Computed values

Formula	Space group	System	Theory	Remark	Highest zone-center phonon [cm⁻¹]	experiment
GeSc2SeTe3	Imm2, no. 44	-	PET-OMat-S (machine-learned potential)	without LO-TO splitting	226	-
Hf3SrBa2O9	P4/mmm, no. 123	-	DFT (r2SCAN)	without LO-TO splitting	788	-
Mo2W2S3Se5	P3m1, no. 156	P = 2 GPa	PBE+D3(BJ)	without LO-TO splitting	441	-
GeSiO4	Cmmm, no. 65	(001) biaxial strain, ε∥ = +2%, ε⊥ = 0	rigid-ion Morse (force field)	without LO-TO splitting	956	-
NaCuHgTe2	P-4m2	-	DFT (PBEsol)	without LO-TO splitting	234	-
MgHg4S5	I-4	-	PET-MAD-S 1.6 (machine-learned potential)	without LO-TO splitting	335	-
YbH2	Pnma, no. 62	uniaxial strain ∥ [100]: +2%	DFT (PBEsol)	without LO-TO splitting	1228	-
WC-type NbN	P-6m2	-	DFT (r2SCAN)	without LO-TO splitting	534	-
C15 V2Zr	-	(001) biaxial strain, ε∥ = +2.4%, ε⊥ = 0	MACE-MPA-0 (machine-learned potential)	without LO-TO splitting	127	-
TiNbS4	Cmmm	-	PET-OMat-S (machine-learned potential)	without LO-TO splitting	395	-
Al3Ga3NP5	Cm, no. 8	-	MACE-MPA-0+D3(BJ) (machine-learned potential)	without LO-TO splitting	554	-
PbAg	Pm-3m, no. 221	-	DFT (PBEsol)	without LO-TO splitting	82	-
Al2CoNi	P4/mmm, no. 123	-	DFT (PBEsol)	without LO-TO splitting	385	-
ZnTm	Pm-3m, no. 221	-	DFT (LDA)	without LO-TO splitting	146	-
ZnMg2O3	Immm, no. 71	ε_biax = -0.8% in the (010) plane	DFT (PBEsol)	without LO-TO splitting	502	-
rock-salt NaCl	Fm-3m	-	DFT (r2SCAN)	doubtful; without LO-TO splitting	192	NaCl (Fm-3m): highest zone-centre phonon 164 cm⁻¹ (film, far-infrared transmission)